First-principles data

Compound, Space group, System, Theory, Enthalpy of formation [eV/atom], experiment
YAc3Be4O10, "P1, No. 1", -, r2SCAN, -3.32, -
TiVFe4Si2, "R-3m, No. 166", no spin, r2SCAN, -0.39, -
La2ZnGeC6, "P-6m2, No. 187", -, r2SCAN, -0.36, -
BaLaZnTl, F-43m, -, r2SCAN, -0.32, -
AgInSi2As4, "I-4, No. 82", -, r2SCAN, -0.14, -
9R-Si, "R-3m, No. 166", -, r2SCAN, 0.01, -
La3ThSi8, "P6/mmm, No. 191", -, r2SCAN, -0.66, -
NaTiWCo2As3, "P3m1, No. 156", -, r2SCAN, -0.49, -
BaNiP2, Pmma, -, r2SCAN, -0.87, -
ScHf4NbTc2O, "P4/mmm, No. 123", -, r2SCAN, -0.90, -
Bi3Mg2Ta3O14, "P1, No. 1", -, r2SCAN, -2.52, -
Zr6TiN6H2, "R-3m, No. 166", -, r2SCAN, -1.66, -
CaDyTiNbO4N2, "P21, No. 4", -, MS2, -2.60, -
Nb6SnAs, "F4132, No. 210", -, LDA, -0.32, -
C3H5NS2, "P-1, No. 2", -, r²SCAN+rVV10, -0.08, -
Tc7C, "P21, No. 4", -, r2SCAN, -0.04, -
BiNi2ScO6, R3, -, r²SCAN+U, -1.84, -
NiCuGa4, "P4/mmm, No. 123", -, r2SCAN, -0.22, -
Cu3Si, "Pm-3m, No. 221", -, PBEsol, -0.10, Cu3Si (phase not stated): formation enthalpy -13.6 kJ/mol
CaBi2O4, "P1, No. 1", -, r2SCAN, -1.85, -
V2Mo3O14, P2/c, -, r²SCAN+U, -2.01, -
CaO2, "P3121, No. 152", -, r²SCAN+rVV10, -2.21, "CaO2 (tetragonal, I4/mmm): formation enthalpy -659 kJ/mol"
DyCo3B2, "P6/mmm, No. 191", -, r2SCAN, -0.43, -
CaY2ReIrH12, "R3m, No. 160", -, r²SCANh, -0.63, -
MnSc2GeO6, "R3, No. 146", -, r²SCAN+U, -2.92, -
ThAl2, P6/mmm, -, PBEsol, -0.41, "formation enthalpy -140 kJ/mol (298 K, direct synthesis calorimetry)"
Al2Ti2TaNbO12, "Pma2, No. 28", -, r2SCAN, -3.19, -
CaTi2O2N2, "R-3m, No. 166", -, rev-vdW-DF2, -2.44, -
MgV2O4, "I41/amd, No. 141", -, r2SCAN, -2.77, -
Ni5O7, "C2/m, No. 12", -, r²SCAN+U, -0.99, -
CdTa2N4, "Fd-3m, No. 227", -, r2SCAN, -0.89, -
BeSnP2, I-42d, -, r²SCAN+rVV10, -0.30, -